Task: estimate the PBE result for CaBe2CS (space group P3m1) (+3.6% biaxial strain in the (0001) plane, other dimensions held) (remark: without LO-TO splitting).
Answer: highest-frequency Γ mode without LO–TO splitting 833 cm^-1

Task: estimate the CHGNet 0.3.0 (machine-learned potential) result for vacancy-ordered double perovskite Cs2TeCl6 (biaxially strained by -1% in the (001) plane).
Answer: mean atomic volume 35 Å3/atom
In experiments on unstrained Cs2TeCl6 (Fm-3m), the volume is 31.65 Å³/atom (diffraction).

Q: What does PBE+U give for orthorhombic Al2 Co2 O9 Y2 (space group Pbam, no. 55)?
A: The formation energy is -2.8 eV atom⁻¹.

Task: estimate the PBEsol result for Si-XII (remark: doubtful).
Answer: arithmetic mean of the Voigt and Reuss shear moduli 61.09 GPa, Young's modulus (Voigt–Reuss–Hill average) 148.2 GPa, Poisson's ratio (Hill) 0.213, Vickers hardness (empirical model) 9.224 GPa, speed of sound (longitudinal, polycrystalline) 7.987 km s⁻¹ and isotropic aggregate V_S 4.822 km s⁻¹
Measurements on Si (Fd-3m) find a shear modulus of 64.1 GPa, a Young's modulus of 160 GPa (298 K), a Poisson's ratio of 0.223 and a transverse speed of sound of 5.39 km/s (single crystal). Measurements on Si (cubic, Fd-3m) find a longitudinal speed of sound of 8.98 km/s (0 K). Measurements on Si (diamond, Fd-3m) find a Knoop hardness of 1150 kgf/mm² (300 K).

Task: estimate the PET-MAD-S 1.6 (machine-learned potential) result for TiNb4C2N3 (space group R3m).
Answer: incompressibility 247 GPa

Task: estimate the PBEsol result for orthorhombic ordered TaAs0.5P0.5 (space group Imm2, no. 44).
Answer: lowest ω_opt(Γ) (< 0 if imaginary) 131.0 cm^-1

Task: estimate the TPSS result for 4H diamond (C) (space group P63/mmc, no. 194).
Answer: calculated min. direct gap 5.513 eV
When C (diamond, Fd-3m) is measured, the smallest direct gap is 7.35 eV.

Task: estimate the SevenNet-l3i5 (machine-learned potential) result for tetragonal La1 Na1 O6 Zr2 (space group P4/mmm, no. 123) (remark: without LO-TO splitting).
Answer: highest-frequency Γ mode without LO–TO splitting 739 cm^-1

Task: estimate the PBE+U result for orthorhombic K1 O3 Rb1 V1 (space group Cmcm, no. 63).
Answer: formation energy -2.2 eV atom⁻¹

Task: estimate the PBE result for monoclinic Al6 N5 P1 (space group Cm, no. 8) (biaxially strained by -3% in the (001) plane) (remark: doubtful).
Answer: directionally averaged hole effective mass (harmonic mean) 0.365 mₑ

Task: estimate the PBEsol result for InGa2AlO6 (space group R3) (+2.4% biaxial strain in the (0001) plane, other dimensions held) (remark: without LO-TO splitting).
Answer: highest-frequency Γ mode without LO–TO splitting 616 cm^-1

Task: estimate the PET-OMat-S (machine-learned potential) result for trigonal B1 Ga3 P3 Sb1 (space group P3m1, no. 156).
Answer: lowest ω_opt(Γ) (< 0 if imaginary) 40.42 cm^-1